r²SCAN+SOC run on TiW5AlCu (space group Pmm2) finished: calculated band-gap energy = 0.00 eV
r2SCAN run on CdHg2ZnS4 (space group I-42m), Zn-site Ga, 1 in 4 finished: substitution energy E_sub = 0.77 eV
PBEsol run on AgCuSnTe3(010) surface (space group P21/m), 8.6 Å film finished: surface formation energy = 0.38 J/m2
PBEsol run on Zr2WSi2 (space group P4/mbm) finished: elastic modulus C33 = 262.4 GPa, elastic modulus C44 = 146.2 GPa, isotropic Poisson ratio (VRH) = 0.228, speed of sound (longitudinal, polycrystalline) = 6.418 km s⁻¹, speed of sound (shear waves, polycrystal) = 3.810 km s⁻¹, Debye temperature from elastic wave velocities = 491.6 K
LDA run on La4Zn4SiGe3 (space group Imm2) (remark: doubtful: it includes the strain energy of another functional's geometry) finished: energy of mixing ΔE_mix (reference states: LaZnSi and LaZnGe, both in space group P63/mmc) = -0.204 meV atom⁻¹
revTPSS run on Sn3GeO4 (space group P1) (remark: doubtful: it includes the strain energy of another functional's geometry) finished: energy of mixing ΔE_mix (reference states: GeO and SnO, both in space group Pca21) = -4.590 meV atom⁻¹
PET-OMat-S (machine-learned potential) run on Co4Ni (space group I4/m) finished: bulk modulus = 169 GPa
PBEsol run on Heusler TmPd2Sn finished: lattice constant a = 6.668 angstrom, mass density = 11.21 g/cm^3, mean nearest-neighbour distance = 2.887 angstrom, min. internuclear distance = 2.887 angstrom; vs expt.: a = 6.668 Å (powder X-ray diffraction)
HSE12 run on PdNiF6 (space group R-3), (10-10) surface, 7.1 Å film finished: electron affinity = 7.80 eV
r2SCAN run on CsNa2Bi(0001) surface (space group P-3m1), 11.4 Å film finished: VBM depth below vacuum = 1.42 eV
rev-vdW-DF2 run on Ti2Nb5Mo(100) surface (space group I4/mmm), 4.6 Å film (remark: doubtful: it includes the strain energy of another functional's geometry) finished: surface formation energy = 2.29 J/m2
M06-SX run on Ti4CN3 (space group Cmmm) finished: density of states within about 0.4 eV of the Fermi energy = 0.260 states/eV per atom